Crystal, Symmetry, System, Theory, Remark, Result, observed
scandium indium oxide ScInO3, #9, in the ScBiO3 lattice, r²SCAN+rVV10, doubtful, reciprocal of the direction-averaged inverse hole effective mass 1.740 m₀, -
titanium vanadium oxide TiVO4, #26, -, PBEsol, -, lattice parameter a 3.768 Å; b lattice parameter 8.691 Å; lattice constant c 5.831 Å; crystal density 2.831 g/cm^3; avg. NN distance rNN 1.813 Å, -
intermetallic TiNbCo6, #123, -, r²SCAN, -, lattice parameter a 3.574 Å; lattice constant c 7.131 Å; crystal density 9.011 g/cm^3; avg. NN distance rNN 2.512 Å, -
21R-silicon carbide, -, "-3% uniaxial deformation along [1-100], cell otherwise fixed", EDIP (force field), -, E_strain 13.17 meV atom⁻¹; applied uniaxial stress (σ > 0 for tension) -13.75 GPa, -
caesium lead iodide, #221, in the CsPbBr3 lattice, PBE+D3(BJ), -, B0 39 GPa, "unstrained CsPbI3 (Pnma): bulk modulus 14 GPa (powder, synchrotron XRD in a diamond anvil cell)"
Hg2STe, #156, -, PBEsol, -, cell volume per atom 30.0 Å3/atom, -
yttrium scandium gallium nitride Y2ScGaN4, #8, -, r²SCAN, -, electron effective mass m* 0.35 m₀, -
intermetallic Ni4Zn, #166, -2.4% [0001] uniaxial strain, PBE, -, cell volume per atom 11.2 Å3/atom, -
intermetallic AgCu, #156, "(11-20) in-plane biaxial strain of -2.25%, no out-of-plane cell relaxation", PET-OMAD-S (machine-learned potential), -, E_strain 13.73 meV atom⁻¹; average of the two in-plane principal stresses (tension taken as positive) -7.303 GPa, -
PbGe3SSe3, #6, -, LDA, -, reciprocal of the direction-averaged inverse hole effective mass 0.392 m₀, -
rock-salt TiN, Fm-3m, +1% uniaxial strain along [001], r²SCAN, -, minimum optical phonon frequency ω_min at the Γ point (imaginary modes negative) 490.9 cm⁻¹, -
GeSi5C2, #160, -, PBE, -, cell volume per atom 15.1 Å3/atom, -